Computed values

r2SCAN run on Cu2ZnSnSeS3 (space group P1) finished: net magnetic moment μ = 0.00 μB per atom
r2SCAN run on Ga2Si2O7 (space group P-1) finished: bulk modulus B = 137 GPa
r2SCAN run on Ti5Nb3 (space group Pmm2) finished: G = 29 GPa, modulus of elasticity in tension = 81 GPa
HSE06 run on YGa3S6 (space group R-3) finished: calculated direct gap Eg^dir = 2.63 eV
r2SCAN+DMFT at 600 K with a fixed double counting run on Y6Ir5 (space group Immm) finished: magnetic-ion contribution to the states at the poorer edge of the DMFT gap (0 if there is no gap or a wide band sets it) = 0.00 %
HSE06 run on AgBi5Nb4O18 (space group Cm) finished: calculated direct gap Eg^dir = 3.68 eV
r2SCAN run on CaGe (space group Cmcm) finished: G = 38 GPa, modulus of elasticity in tension = 92 GPa
r2SCAN run on tau-boride Co21Al2B6 finished: largest atomic magnetic moment = 2.12 μB, μ0M = 1.08 T, Fermi-level spin polarization magnitude = 56 %, energy change from FM to the most stable non-FM ordering = 26 meV per magnetic atom
HSE06 run on BaAl2GeS6 (space group P1) finished: atomic volume = 23.7 Å^3/atom
r2SCAN run on Ba3Hf2O7 (space group I4/mmm) finished: bulk modulus B = 135 GPa
G0W0 with spin-orbit coupling run on Cd2Si2SbP3 (space group C2) finished: calculated band gap Eg = 1.53 eV
r2SCAN+rVV10 run on AgIn3Sb2Te2 (space group C2) finished: formation enthalpy = -0.24 eV per atom
HSE06 run on Mg2AlCr3S8 (space group R-3m) finished: calculated band gap Eg = 2.84 eV
HSE06 run on Gd3ScO6 (space group Ia-3) finished: HSE06 Young's modulus = 169 GPa, shear modulus (HSE06) = 65 GPa, volumetric elastic modulus = 145.8 GPa
derived from diffusion Monte Carlo on cohesion (with LDA's fixed nodes) and from the RPA on formation and cohesion (on r2SCAN's orbitals) run on NH4CaCl3 (space group Pmc21) finished: RPA underbinding in the cohesive energy = 0.19 eV per atom
r2SCAN run on alpha-SrSiO3 (space group C2/c), (100) surface finished: surface energy γ = 0.88 J/m2
r2SCAN run on molybdenum phosphide (space group P-6m2) finished: bulk modulus B = 230 GPa [experiment: bulk modulus 213 GPa (WC-type hexagonal, powder, 300 K, high-pressure synchrotron XRD)]
r2SCAN, Reuss's bound at 300 K run on TiO (space group P-62m) finished: bulk modulus (Reuss bound) at 300 K calculated with r²SCAN = 223.7 GPa
r2SCAN run on CaHg8 (100) surface (space group I4/mmm) finished: surface energy γ = 0.35 J/m2
r2SCAN run on LaMnSi2 (space group Cmcm) finished: formation enthalpy = -0.66 eV per atom
r2SCAN run on Li9Ni4Sn11 (space group Cmmm) finished: formation enthalpy = -0.25 eV per atom
r2SCAN+DMFT at 600 K with a fixed double counting, paramagnetic run on Fe3Zn4 (space group I4/mmm), double counting: fixed, bands: r2scan, kelvin: 600 finished: band gap of the paramagnetic state from DMFT = 0.0 eV, largest long-time local moment (z component, paramagnetic DMFT) = 2.03 μB, highest DMFT-calculated instantaneous local moment along the quantization axis = 2.44 μB
r2SCAN run on Fe6CoGe (space group R-3m) (remark: the crystal is unstable) finished: exothermicity of reaction with solid S = 1.16 eV per S atom
diffusion Monte Carlo on cohesion (with LDA's fixed nodes) run on NaMgSb (space group P4/nmm) finished: DMC atomization energy per atom = 2.38 eV per atom